DFT results

lanthanum tantalum oxide (LaTaO4) (Pna21)
functional: r2SCAN meta-GGA
enthalpy of formation: -3.52 eV per atom

lead cadmium bromide (PbCdBr4) (P2/c)
functional: r2SCAN+rVV10
total magnetic moment per atom: 0.00 μ_B/atom

intermetallic MgPt (P63/mmc)
functional: r2SCAN meta-GGA
enthalpy of formation: -0.65 eV per atom
lab value: MgPt (P213): formation enthalpy = -157 kJ/mol (give or take 0.022, at 298 K, by solution calorimetry)

zinc indium aluminum selenide (Zn3InAl5Se12) (C2)
functional: HSE06 hybrid DFT
theoretical VBM–CBM gap: 2.53 eV